Computed values

monoclinic ordered Sn0.25Ge0.75Te0.25Se0.75 (space group Pm, monoclinic), (001)-plane biaxial strain: +1.6% by rVV10 → V/N 27.9 Å3/atom
orthorhombic SbSI (space group Pnma, orthorhombic), optimized starting from the Pna2_1 phase by PBE+D3(BJ) → V/N 28.8 Å3/atom [experiment: volume = 29.73 Å³/atom (diffraction)]